First-principles data

r2SCAN meta-GGA predicts that Sr2Pd2Pt2P3 (space group I-4m2) has a formation energy from the elements of -1.04 eV per atom.

r2SCAN meta-GGA predicts that NdNi2Bi2 (space group P4/nmm) has a formation energy from the elements of -0.35 eV per atom.

r2SCAN meta-GGA gives NdPt3B (space group P4mm) a formation energy from the elements of -0.96 eV per atom.

r2SCAN meta-GGA predicts that Ba3Ti2O7 (space group Fmm2) has a formation energy from the elements of -3.33 eV per atom.

r2SCAN meta-GGA predicts that UFeRh2 (space group P4/mmm) has a formation energy from the elements of -0.50 eV per atom.

r2SCAN meta-GGA predicts that Er3GeN2 (space group P6_3/mmc) has a formation energy from the elements of -1.61 eV per atom.

r2SCAN meta-GGA predicts that B1 MgSe has a formation energy from the elements of -1.46 eV per atom. As measured, it has a formation enthalpy of -293 kJ/mol, or -1.52 eV/atom (powder, tabulated experimental enthalpy).

r2SCAN meta-GGA predicts that Sc4NiIr2 (space group R-3m) has a formation energy from the elements of -0.85 eV per atom.

r2SCAN meta-GGA predicts that Ca12IrV7O32 (space group P1) has a formation energy from the elements of -2.93 eV per atom.

r2SCAN+rVV10 predicts that NaUF6 (space group Fm-3m) has a formation energy from the elements of -3.65 eV per atom.

GGA-PBEsol gives MgPt3 (space group Pm-3m) a formation energy from the elements of -0.57 eV per atom. In the lab, it shows a formation enthalpy of -178 kJ/mol (powder, 298 K, solution calorimetry in tin).

r2SCAN meta-GGA predicts that Zr2CoNi (space group Amm2) has a formation energy from the elements of -0.34 eV per atom.

r2SCAN meta-GGA gives ThCo2Sn2 (space group P4/nmm) a formation energy from the elements of -0.26 eV per atom.

r2SCAN meta-GGA gives MnIr3Al4 (space group Pmmm) a formation energy from the elements of -0.84 eV per atom.

r2SCAN meta-GGA predicts that MgNi3Si2 (space group P6_3/mmc) has a formation energy from the elements of -0.47 eV per atom.

r2SCAN+D4 gives ZrGeTe4 (space group Cmc2_1) a formation energy from the elements of -0.60 eV per atom.